DFT results

crystal, symmetry, case, functional, remark, result, observed
SrAg5, P6/mmm, -, r2SCAN+SOC, -, formation energy per atom -0.18 eV/atom, -
HgHfCl6, R-3, -, TASK, -, calculated minimum direct band gap 3.131 eV, -
monoclinic digallium triselenide, -, -, PBEsol, -, formation energy per atom -0.55 eV/atom, "Ga2Se3 (cubic, F-43m): formation enthalpy = -408.8 kJ/mol, or -0.8474 eV/atom (298 K)"
SrAu2Zn2, Fmmm, -, HSEsol, -, atomic volume 21.0 Å³ per atom, -
LiMgTlO3, Imm2, -, LDA, -, electron band mass 0.24 mₑ, -
Al3InPAsSb2, Cm, -, r2SCAN, -, formation energy per atom -0.35 eV/atom, -
TaMoS3Te, P3m1, -, r2SCAN+D3(BJ), without LO-TO splitting, highest phonon wavenumber at q = 0 (without LO–TO splitting) 444 cm⁻¹, -
K2AuCuTe2, C2/m, -, r2SCAN+D4, -, "mean electronic dielectric constant ε_∞ 5.290; n_avg (long-wavelength limit, mean over directions) 2.300", -
layered perovskite strontium pyroniobate, Cmc21, -, r2SCAN, without LO-TO splitting, highest phonon wavenumber at q = 0 (without LO–TO splitting) 859 cm⁻¹, "highest zone-centre phonon = 864.9 cm⁻¹ (300 K, Raman scattering)"
Zr2TiNi, P4/mmm, -, PBEsol, -, single-crystal elastic constant C13 109.0 GPa; single-crystal elastic constant C33 140.9 GPa; single-crystal elastic constant C44 60.24 GPa; Voigt-Reuss-Hill Poisson ratio ν_VRH 0.344; v_L (polycrystal) 5.167 km/s; polycrystalline shear wave velocity 2.517 km/s, -
AlBN2, P3m1, (0001) plane strained biaxially by -0.5%, PBEsol, -, atomic volume 8.2 Å³ per atom, -
1T-silicon ditelluride, -, -, LDA, doubtful, density of states within about 0.4 eV of the Fermi energy 0.468 states/eV per atom, -